| Formula | Symmetry | Theory | Remark | Result | experiment |
|---|---|---|---|---|---|
| RaS | Cmcm | HSE | - | calculated band gap 3.14 eV | - |
| Li2Ca2(CO3)3 | P1 | r²SCAN | - | highest vibration at Γ, without the longitudinal shift 1483 cm⁻¹; frequency of the strongest infrared line 1400 cm⁻¹; share of the strongest infrared line in the strength of all 25 %; strength of the strongest infrared line 2758 km/mol per formula unit; strength per volume of all the infrared lines 61.75 km/mol per Å³ | - |
| cubic ordered Cs0.5Rb0.5Cl | Fm-3m, No. 225 | r²SCAN | - | volume 33.1 Å³/atom | - |
| BaAu4Sb2 | R-3m | r²SCAN | - | volume 24.7 Å³/atom | - |
| KNa3(SO4)2 | P-3m1 | r2SCAN+rVV10 | without LO-TO splitting | top optical phonon 1210 cm-1 | - |
| ZnBe(SeCN)4 | P21 | r²SCAN | - | electronic permittivity 3.08; lowest optical vibration at Γ 28 cm⁻¹; highest vibration at Γ, with the longitudinal shift 2213 cm⁻¹ | - |
| hexagonal Cl2Pb | P-62m, No. 189 | r2SCAN+rVV10 | - | density 6.15 g/cm³; cohesive energy 3.35 eV/atom | Cl2Pb (Pnma): cohesive energy 191.2 kcal/mol (experimental atomization energy per formula unit); Cl2Pb (cotunnite, Pnma): density 5.8 g/cm³ |
| L12 In3Th | - | r²SCAN | - | net moment 0.00 μB/atom | - |
| 2H-S2Sn | P-3m1, No. 164 | r2SCAN+rVV10 with independent particles and r2SCAN+rVV10's gap | - | electronic permittivity by independent particles 7.57; spread of the onset of absorption between polarisations 0.04 eV | electronic permittivity 5.7 (along c) |
| tetragonal BeLiP | P4/nmm, No. 129 | a calculation of effective masses (r2SCAN on HSE06's structure, without spin-orbit coupling) | - | hole mass in the lightest direction 0.30 mₑ; hole mass in the heaviest direction 0.96 mₑ; holes' distance to the next band at their edge 0.65 eV; electrons' least distance to the next band, among the states near their edge 1.20 eV; holes' least distance to the next band, among the states near their edge 0.00 eV; mean mass of the heavier carrier in r2SCAN 0.39 mₑ | - |
| cubic O3PaTl | Pm-3m, No. 221 | r²SCAN | - | energy of formation -2.95 eV/atom | - |
| tetragonal As2KRh2 | I4/mmm, No. 139 | linear response in r2SCAN | - | electron-phonon coupling λ 0.25 | - |
| NaHg | Cmmm | r²SCAN | - | ratio of the second-greatest to the greatest of the three principal plasma energies 0.93 | - |
| Mg3Ir | P63cm | r²SCAN | - | volume 18.3 Å³/atom | Mg3Ir (P63/mmc): volume 18.43 Å³/atom (diffraction) |
| SnBrCl | Pnma | r2SCAN+rVV10 | - | highest vibration at Γ, without the longitudinal shift 222 cm⁻¹; strongest Raman line between 120 and 400 cm⁻¹ 204 cm⁻¹; scattering efficiency of the strongest Raman line between 120 and 400 cm⁻¹ 705.0 10⁻⁹ per cm and steradian; scattering efficiency of all the Raman lines between 120 and 400 cm⁻¹, longitudinal ones aside 2027.0 10⁻⁹ per cm and steradian; share of the strongest Raman line between 120 and 400 cm⁻¹ in the spectrum's area 16 % | - |
| tetragonal PSn | - | phonons alone in PBEsol, at 300 K | - | mean free path of electrons at 300 K 16.0 nm | - |
| α-Cl3CsPb | - | r2SCAN+rVV10 | - | density 4.16 g/cm³; energy above competing phases 27 meV/atom; cohesive energy 3.37 eV/atom | density 4.168 g/cm³ (cubic perovskite, 323 K, X-ray density) |
| rock-salt AsY | - | r²SCAN | - | density 5.51 g/cm³; states at Fermi level 0.08 per eV per atom | density 5.59 g/cm³ (298 K) |
| tetragonal Ca3F16Li8Mg | I4/mmm, No. 139 | r²SCAN | - | density 2.93 g/cm³; energy above competing phases 30 meV/atom; cohesive energy 4.79 eV/atom | - |
| monoclinic AlF4Na | P21/c, No. 14 | HSE | - | calculated band gap 9.40 eV | - |
| L21 GaPd2Sc | - | r²SCAN | - | net moment 0.00 μB/atom | - |
| NaP5 | P21/m | r2SCAN+rVV10 | without LO-TO splitting | top optical phonon 513 cm-1 | - |
| orthorhombic AlAs2K2Na | Ibam, No. 72 | r2SCAN+rVV10 | - | energy of formation -0.73 eV/atom | - |
| trigonal Na2PbS2 | P-3m1, No. 164 | r²SCAN | - | volume 24.4 Å³/atom | - |